Compound; Space group; System; Functional; Remark; Result; lab value
orthorhombic Sr₃Bi₂O; Pbam, orthorhombic; temperature: 300, bands: hse06, doping: 20; Boltzmann transport with scattering in proportion to the density of states (r2SCAN's bands fitted to HSE06's, with spin-orbit coupling); -; "S (n-type, 10²⁰ cm⁻³, 300 K, τ ∝ 1/DOS) -135 uV/K; thermoelectric power for 10²⁰ holes/cm³ at room temperature in the DOS scattering model 10 uV/K"; -
rhombohedral Au₃TiTa₃O₁₁; R3̄c, rhombohedral; (011̄2) surface plane; r2SCAN; -; γ_surf 1.03 J/m^2; -
trigonal MgPtTeO₆; P3̄1c, trigonal; (0001) surface plane; r2SCAN; may be polar; γ_surf 1.57 J/m^2; -
Hf3SnO8; P-43m; -; PBEsol; -; total magnetic moment per atom 0.00 μ_B/atom; -
Sc2Co; I4/mcm; -; r2SCAN; -; total magnetic moment per atom 0.00 μ_B/atom; -
Ba16CuZn3Ga4N16; Imm2; -; optB86b-vdW; -; total magnetic moment per atom 0.00 μ_B/atom; -
half-Heusler YAuPb; -; -; r2SCAN+rVV10; -; B0 84 GPa; -
rhombohedral Sr₃SnS₄; R3m, rhombohedral; wavelength: 580, thickness: 500, diameter: 5, bias: 0, gap: HSE06, bands: semilocal; AMSET (on r2SCAN's bands); -; "electron mobility in the photodiode 70.5 cm² V⁻¹ s⁻¹; μh (photodiode) 106.5 cm² V⁻¹ s⁻¹"; -
ScAl4; Cmmm; -; r2SCAN, for the best-conducting or the mean polarisation; above a zero of ε1 at 1.70 eV that is too damped to count; ħω_p of the lowest plasmon (most conductive polarisation or polarisation average) 15.62 eV; -
InSiTe3; R-3; -; HSE06; -; calculated band gap Eg 1.33 eV; -
Gd2Fe3Ni7; P2/m; -; PBEsol; -; "mean current spin polarization ⟨P⟩ (e-ph scattering only) -79 %; phonon-limited current spin polarization P, maximized over direction 83 %; absolute value of the average spin polarisation of the phonon-limited current 79 %; ρel-ph (T = 300 K, lowest-resistivity direction) 15.25 μΩ-cm"; -
rhombohedral TiVC₂; R3̄m, rhombohedral; (101̄4) surface plane; PBEsol; -; γ_surf 1.65 J/m^2; -
VO; C2/m; -; r2SCAN+U; -; volume per atom 10.0 A^3/atom; VO (Fm-3m): volume = 8.74 Å³/atom (diffraction)
tetragonal Nd₇Cu₈O₁₆; I4/mmm, tetragonal; -; r2SCAN; -; "shear modulus 60 GPa; modulus of elasticity in tension 159 GPa"; -
tetragonal RhTiTaO₆; P4₂nm, tetragonal; -; r2SCAN+U; -; "shear modulus 95 GPa; modulus of elasticity in tension 253 GPa"; -
tetragonal TaBO₄; I4₁/amd, tetragonal; -; a learned potential, quasi-harmonic to first order, on a structure that the potential relaxed and DFT didn't; -; "direction-averaged linear CTE at room temperature (MLIP) 2.7 ×10⁻⁶ K⁻¹; average linear CTE (300–1000 K, MLIP) 4.1 ×10⁻⁶ K⁻¹; mean Grüneisen constant at room temperature using a machine-learned force field 0.85; thermal pressure coefficient at room temperature from a machine-learning potential 2.35 MPa/K; MLIP-predicted coefficient of thermal expansion αa at room temperature 2.7 ×10⁻⁶ K⁻¹; αb (300 K, MLIP) 2.7 ×10⁻⁶ K⁻¹"; -
Mo2N; I41/amd; -; r2SCAN; -; volume per atom 12.0 A^3/atom; volume = 11.76 Å³/atom (diffraction)
triclinic CuNi₈F₂₄; P1, triclinic; -; r2SCAN; -; "shear modulus 42 GPa; modulus of elasticity in tension 102 GPa"; -
rhombohedral CaAlSi₄; R3̄m, rhombohedral; -; r2SCAN; -; "shear modulus 53 GPa; modulus of elasticity in tension 127 GPa"; -
SnWO4; Pnna; temperature: 900, bands: hse06, carriers: electrons, doping: 19; r2SCAN's bands fitted to HSE06's (with spin-orbit coupling); -; bandgap of the input band structure (HSE06 with SOC) 1.94 eV; -
orthorhombic ZnAlNOF₆; Pnma, orthorhombic; -; r2SCAN; -; volume per atom 12.2 A^3/atom; -
TlSe-type TlInS2; I4/mcm; -; r2SCAN; -; volume per atom 26.1 A^3/atom; TlInS2 (P63/mmc): volume = 23.43 Å³/atom (diffraction)
rhombohedral ordered Hg₀.₅Cd₀.₅CO₃; R3̄, rhombohedral; -; HSE06; -; heat of formation -1.20 eV atom⁻¹; -
rocksalt InN; Fm3̄m, cubic; -; Boltzmann equation in r2SCAN; -; "wave-like tunneling fraction of the lattice thermal conductivity at room temperature from the Boltzmann transport equation with r2SCAN 1.94 %; lattice thermal conductivity anisotropy ratio κ_max/κ_min at room temperature (BTE, r2SCAN) 1.00; lattice thermal conductivity along the least conductive direction at room temperature (BTE, r2SCAN) 14.48 W m⁻¹ K⁻¹; mean phonon Γ/ω at room temperature (r2SCAN BTE) 4.61 %; κl,avg (300 K, phonon BTE, r2SCAN) 14.48 W m⁻¹ K⁻¹"; InN (wurtzite, P63mc): thermal conductivity = 1 W/(cm K) (300 K)